RuB (space group I41md, #109) | r2SCAN | shear modulus μ 148 GPa | E-modulus 383 GPa
ZnBe3Se4 (space group I-42m, #121) | HSE06 | HSE06 hole complexity factor 0.9 | HSE06 hole effective mass along the lightest direction 0.60 m_0 | largest principal hole effective mass (HSE06) 0.67 m_0 | smallest HSE06-calculated vertical energy distance from the hole band to the next band near the VB edge 0.04 eV | assured Nv*K* for holes (HSE06) 0.9 | assured hole DOS mass mdh calculated with the HSE06 hybrid functional 0.59 m_0
TaS2 (space group Ama2, #40), (100) surface | r2SCAN+rVV10 | surface energy γ 0.2 J/m2
α-NaOH | r2SCAN+rVV10 | sliding energy barrier 5.94 meV/Å² | interlayer sliding barrier (at the harder gap if there are two) 5.94 meV/Å²
Ca2Sc2O5 (space group Cmcm) | r2SCAN+rVV10 | enthalpy of formation -3.6 eV/atom
Li2CaSiO4 (space group I-42m, #121) | r2SCAN+rVV10 | average volume per atom 10 Å^3/atom; vs experimental value: volume = 10.33 Å³/atom (diffraction)
Ca2MnO4 (space group Pbam, #55), (101) surface | r2SCAN | surface energy γ 1.0 J/m2
ordered MoTe1.5S0.5 (space group P63/mmc, #194) | r2SCAN+rVV10 | enthalpy of formation -0.5 eV/atom
GdMgAlO4 (space group Pmc21, #26) | HSE06 | computed minimum direct band gap 4.52 eV
Pd2(SeO3)(TeO3) (space group Pm, #6) | HSE06 | computed minimum direct band gap 2.85 eV
Y6RhSe5 (space group C2/m, #12), (131) surface | r2SCAN | surface energy γ 0.7 J/m2
V3Co4Be7Si (space group Fm-3m, #225) | r2SCAN | average volume per atom 10 Å^3/atom
Mo4GaB4 (space group P-4m2, #115), (001) surface | the study of adsorption in HSE06+D4 (starting from r2SCAN's structures) | energy change on oxygen adsorption using the HSE06 hybrid functional with Grimme's D4 dispersion 0.00 eV
PtZn3 (space group Pm-3m) | r2SCAN | incompressibility 150 GPa
NaU2Hf4P7 (space group P-6m2, #187) | r2SCAN (remark: the magnetic order is undecided) | maximum on-site magnetic moment 2.07 Bohr magnetons | volume magnetization μ0M 0.00 T | abs((N_↑ − N_↓)/(N_↑ + N_↓)) at EF 0.00 % | energy change from FM to the most stable non-FM ordering -1.9 meV per magnetic atom
HgZn4Ga16Ge3As24 (space group P2, #3) | r2SCAN | enthalpy of formation -0.3 eV/atom
ScSbO4 (space group I41/a, #88) | r2SCAN+rVV10 | incompressibility 201 GPa
In2Ti4N3 (space group P-3m1) | r2SCAN | magnetic moment per atom 0.0 Bohr magnetons per atom
Pr12N7F2 (space group C2/m, #12), (001) surface | RPBE | ΔE_ads of undissociated N2 at the RPBE level -1.22 eV
Ga2O3 (space group Ia-3, #206) | r2SCAN | incompressibility 213 GPa; vs experimental value: Ga2O3 (β, C2/m): bulk modulus = 202 GPa
CsC9 (space group P6/mmm, #191) | r2SCAN | magnetic moment per atom 0.0 Bohr magnetons per atom
SrBePH (space group P3m1, #156) | HSE06 | enthalpy of formation -0.8 eV/atom
C14 W2Co3Si | r2SCAN (remark: the magnetic order is undecided) | maximum on-site magnetic moment 0.23 Bohr magnetons | volume magnetization μ0M 0.13 T | abs((N_↑ − N_↓)/(N_↑ + N_↓)) at EF 16 % | energy change from FM to the most stable non-FM ordering 3 meV per magnetic atom
K3BiSe3 (space group P213, #198) | HSE06 | computed minimum direct band gap 2.88 eV | computed band gap with SOC 2.46 eV